Computed values

At the r2SCAN level, InGa3AsSb3 [Cm] shows a volume of 23.4 Å³ per atom.
According to r2SCAN, ZnTe [P3m1] has a volume of 28.6 Å³ per atom. Measurements on ZnTe (F-43m) find a volume of 28.08 Å³/atom (diffraction).
According to PET-OMAD-S+D3(BJ) (machine-learned potential), tetragonal cadmium thioindate [I-42m] has a volume of 23.7 Å³ per atom. In the lab, CdIn2S4 (Fd-3m) shows a volume of 22.48 Å³/atom (diffraction).
According to HSE06, orthorhombic Mg3Y6Cu2Ni [Cmmm] has a volume of 24.4 Å³ per atom.